crystal  space group  case  theory  remark  result  lab value
AuCuAl4  I422  -  PET-OMAD-S (machine-learned potential)  -  volume 15.9 Å^3/atom  -
FeHfGe  P-62m  -  PBEsol  -  a 6.445 Å; c-axis length 3.678 Å; ρ 11.56 g/cc; mean nearest-neighbor separation 2.515 Å; shortest nearest-neighbor distance 2.401 Å  a = 6.57 Å (Guinier powder X-ray diffraction)
NiCdCl4  C2/m  2D sheet, 1L nanosheet  r2SCAN+rVV10  -  ionization potential (IP) 7.79 eV  -
VSi3C4  P3m1  neutral C vacancy (site 2 of 4), 32-atom cell, from the pure elements  PBE  -  defect formation enthalpy ΔHf 2.16 eV  -
AlIn4As4Sb  Cm  neutral arsenic vacancy (VAs) (site 4 of 4), supercell of 30 atoms  LDA  -  computed largest Eg near the Fermi energy 0.274 eV; computed ε(lowest unoccupied) − ε(highest occupied) 0.000 eV  -
Sn2ZnO3  C2/m  (100) surface, 4.4 Å film  HSE06@PBE  -  computed band gap 1.60 eV  -
SnCuNi2(100) slab  Ama2  6.4-Å-thick slab  PBE  doubtful: it includes the strain energy of another functional's geometry  specific surface energy 1.36 J/m^2  -
KO3Br  R3m  neutral oxygen vacancy (VO), supercell of 45 atoms  PBE  -  computed largest Eg near the Fermi energy 2.531 eV; computed ε(lowest unoccupied) − ε(highest occupied) 2.531 eV  -
TiCrI6  R3  -  r2SCAN+rVV10  doubtful: it includes the strain energy of another functional's geometry  formation energy -1.08 eV atom⁻¹  -
SnPbSTe(11-20) slab  R3m  4.3-Å-thick slab  PBEsol  -  computed band gap 1.18 eV  -
PbSnGe2Si2  Cm  -  MACE-MPA-0 (machine-learned potential)  -  S-wave velocity of the polycrystalline material 1.931 km/s; elastic Debye temperature θD 215.7 K  -
1T-tantalum disulfide  P-3m1  2D sheet, 4-layer stack  PBE+D3(BJ)  -  density of states N(E) averaged over approximately EF ± 0.2 eV 0.475 states/eV per atom  -
ZrTiN2  R-3m  neutral Zr vacancy, 32-atom cell  optB88-vdW  -  density of states N(E) averaged over approximately EF ± 0.4 eV 0.334 states/eV per atom  -
GaInAu  F-43m  zinc replacing indium (ZnIn), 1/8 substitution  PET-OMAD-S (machine-learned potential)  -  substitutional energy 0.06 eV  -
thallium pyrovanadate(10-10) slab  P-3m1  15.8-Å-thick slab  r2SCAN  -  specific surface energy 0.27 J/m^2  -
WSeTe  P-3m1  2D sheet, 3-layer stack  PBE+D3(BJ)  -  average electron effective mass 0.51 m0  -
NbTi2CN2(010) slab  Imm2  8.6-Å-thick slab  r2SCAN  doubtful  density of states N(E) averaged over approximately EF ± 0.2 eV 0.442 states/eV per atom  -
GeSb2STe3  R3m  2D sheet, 1L nanosheet  HSE06  doubtful  electron affinity (EA) 4.20 eV  -
Zr2Hf5N7  R-3m  carbon replacing nitrogen (CN) (site 4 of 4), C doping level: 4.76%  r2SCAN  -  density of states N(E) averaged over approximately EF ± 0.4 eV 0.291 states/eV per atom  -
TaMo2CuAl7  Cm  neutral Mo vacancy (next to 9 Al and 3 Cu), 33-atom cell  PW91  -  density of states N(E) averaged over approximately EF ± 0.4 eV 0.423 states/eV per atom  -
BiSbSTe2  -  neutral antimony antisite on the tellurium site (SbTe) (next to 2 Bi and 1 Sb) in a sheet, supercell of 20 atoms  PBEsol  doubtful  work function Φ 5.28 eV  -
indium monosulfide  P63/mmc  2D sheet, 1L nanosheet  PBE0@PBE  -  computed smallest direct gap 3.446 eV  bulk InS (Pnnm): smallest direct gap 2.45 eV (single crystal, 290 K, electroreflectance)
V3WNb2C3  R3  -  PET-OMat-S (machine-learned potential)  -  Voigt–Reuss–Hill shear modulus 97.35 GPa; polycrystalline Young's modulus (Hill) 255.0 GPa; Γ-point frequency of the computational cell's topmost phonon branch 680.2 cm^-1; ΔE_mix vs. P3m1 NbVC and P3m1 WVC -8.970 meV atom⁻¹; polycrystalline Poisson's ratio ν (Hill average) 0.310; longitudinal sound velocity vl (polycrystalline) 6.499 km/s  -
aluminum  -  (311)-oriented film, thickness ~11 Å, In replacing the outermost Al atoms  MS2  doubtful  density of states N(E) averaged over approximately EF ± 0.2 eV 0.342 states/eV per atom  -